1. In₄Au₃ (space group I4̄3d), neutral Au-on-In antisite, 28-atom cell: HSE (remark: doubtful) DOS near EF (about ±0.4 eV) 0.238 states/eV per atom
2. zirconium ditelluride (space group C2/m): HSE formation energy -1.0 eV atom⁻¹; vs measured: ZrTe2 (P-3m1): formation enthalpy = -294.1 kJ/mol (powder, 298.15 K, fluorine combustion calorimetry)